DFT results

DFT (LDA) run on K₂RuCl₃Br₃ (#160) finished: theoretical band gap Eg = 0.00 eV
DFT-PBE run on HfZr₂SiO₈ (#111), at 7.5 GPa finished: CBM effective mass = 2.16 m0
DFT-PBE run on α-Ti (P63/mmc) finished: N(E) within ~0.2 eV of EF = 1.092 states/eV per atom, energy relative to the body-centred cubic (bcc) structure = -111.2 meV/atom
DFT (LDA) run on ZnGeN₂ (#187) finished: N(E) within ~0.2 eV of EF = 0.418 states/eV per atom
PET-OMat-S (machine-learned potential) run on delta′-NbN (#194) finished: GH = 176.4 GPa, VRH-averaged elastic modulus E = 447.9 GPa, C11 = 546.7 GPa, C12 = 226.8 GPa, C13 = 188.0 GPa, C33 = 620.5 GPa; vs experimental value: NbN (hexagonal epsilon-NbN, P63/mmc): shear modulus = 200.5 GPa (ceramic, 300 K, ultrasonic interferometry); NbN (ε, hexagonal, P63/mmc): Young's modulus = 480 GPa
DFT-PBE run on Sn₄Ge₂HfSiO₁₆ (#69), +3.6% shear strain between [001] and [010] finished: hole effective mass (harmonic mean over directions) = 2.069 m0, strain energy Es = 2.179 meV/atom, shear stress component = 1.708 GPa
DFT-PBE run on copper niobium oxide CuNbO₃ (#167) (remark: doubtful) finished: hole effective mass (harmonic mean over directions) = 2.521 m0
BLYP run on B2 YIr (#221) finished: mean atomic volume = 21.0 Å^3/atom; vs experimental value: volume = 19.65 Å³/atom (diffraction)
DFT-PBEsol run on 10H-SiC (#156), +2.4% biaxial strain in the (0001) plane finished: mean atomic volume = 10.8 Å^3/atom; vs experimental value: unstrained SiC (P3m1): volume = 10.34 Å³/atom (diffraction)
PET-OMat-S (machine-learned potential) run on titanium palladium nickel silicide TiPdNi₂Si₈ (#65) finished: mean atomic volume = 14.9 Å^3/atom
DFT (LDA) run on ordered TaW₀.₅Mo₀.₅Se₄ (#25), +3.6% biaxial strain in the (010) plane finished: theoretical band gap Eg = 0.00 eV
optB88-vdW run on Sb₂Sr₂CaFe₂O₈ (#139) finished: magnetization M = 0.36 μ_B/atom
DFT-PBEsol run on ordered Ga₀.₅Al₀.₅As (#156) (remark: doubtful) finished: mean electronic dielectric constant ε∞ = 11.58, direction-averaged n(0) = 3.403
DFT-PBE run on zirconium niobium fluoride ZrNbF₆ (#139), on the lattice of ZrVF6 (remark: doubtful) finished: N(E) within ~0.4 eV of EF = 0.763 states/eV per atom
DFT-PBEsol run on HfSi₂CGe₂ (#156) finished: mean atomic volume = 16.1 Å^3/atom
BLYP run on intermetallic Li₃Ag (#225), +2.4% biaxial strain in the (001) plane, other dimensions held (remark: without LO-TO splitting) finished: ω_max(Γ) = 367 cm-1
PBE+D3 run on Li2GaAlO4 (C2/m), -1% biaxial strain in the (001) plane finished: CBM effective mass = 0.48 m0
PET-MAD-S 1.6+D3(BJ) (machine-learned potential) run on HgZn3Se2Te2 (Pmm2) finished: GH = 22.69 GPa, VRH-averaged elastic modulus E = 59.51 GPa, polycrystalline Poisson's ratio ν (Hill average) = 0.311, isotropic aggregate VP = 3.625 km/s, shear sound speed (polycrystalline) = 1.898 km/s, θD^el = 211.5 K
PW91 run on Sb₂GaAs₃ (#156) finished: N(E) within ~0.2 eV of EF = 0.218 states/eV per atom
CHGNet 0.3.0 (machine-learned potential) run on zinc-blende InSb (F-43m) finished: mean atomic volume = 36.7 Å^3/atom; vs experimental value: volume = 33.85 Å³/atom (diffraction)
PBE+D3(BJ) run on ordered WSe₁.₂₅S₀.₇₅ (#8) finished: shortest W–neighbor distance in the first coordination shell = 2.401 Å, maximum distance from W to its first-shell neighbors = 2.541 Å
DFT-PBEsol run on manganese cobalt arsenide MnCoAs (#129), +2% biaxial strain in the (001) plane (remark: doubtful) finished: N(E) within ~0.2 eV of EF = 0.368 states/eV per atom, near-EF spin polarization = -15.02 %
DFT-PBE run on ordered InSb₀.₅P₀.₅ (#115) (remark: doubtful) finished: C44 = 29.57 GPa, polycrystalline Poisson's ratio ν (Hill average) = 0.292, Vickers hardness (empirical model) = 3.346 GPa, isotropic aggregate VP = 3.851 km/s, shear sound speed (polycrystalline) = 2.087 km/s, θD^el = 220.2 K
DFT-PBEsol run on Si₂N₂O (#36), -4.5% biaxial strain in the (010) plane finished: mean atomic volume = 11.1 Å^3/atom; vs experimental value: unstrained Si2N2O (Cmc21): volume = 11.81 Å³/atom (diffraction)
RPBE run on Hg₂ZnCd₃SSe₅ (#156) finished: mean atomic volume = 30.0 Å^3/atom
DFT-PBE run on hexagonal WC (#187) finished: mean atomic volume = 10.5 Å^3/atom; vs experimental value: volume = 10.32 Å³/atom (diffraction)
PET-OMat-S (machine-learned potential) run on ordered Mo₀.₅W₀.₅O₃ (#99), -2.4% uniaxial strain along [110] finished: mean atomic volume = 14.1 Å^3/atom
PET-OMat-S (machine-learned potential) run on iron germanide Fe₃Ge₂ (#187) finished: heat of formation = -0.07 eV/atom
DFT-PBEsol run on orthorhombic La₂Ti₂O₇ (#36), +2% biaxial strain in the (001) plane finished: strain energy Es = 6.907 meV/atom, ⟨σ∥⟩ (tension positive) = 4.442 GPa
DFT-PBE run on hcp Mn finished: energy relative to fcc = -29.58 meV/atom
DFT-PBEsol run on ordered W₀.₅Mo₀.₅S₁.₂₅Se₀.₇₅, 2D form, +2.4% uniaxial strain in its plane, at right angles to a shortest lattice vector (remark: doubtful) finished: E_vac − E_CBM = 3.73 eV
DFT-PBEsol run on molybdenum phosphide MoP (#187) finished: heat of formation = -0.76 eV/atom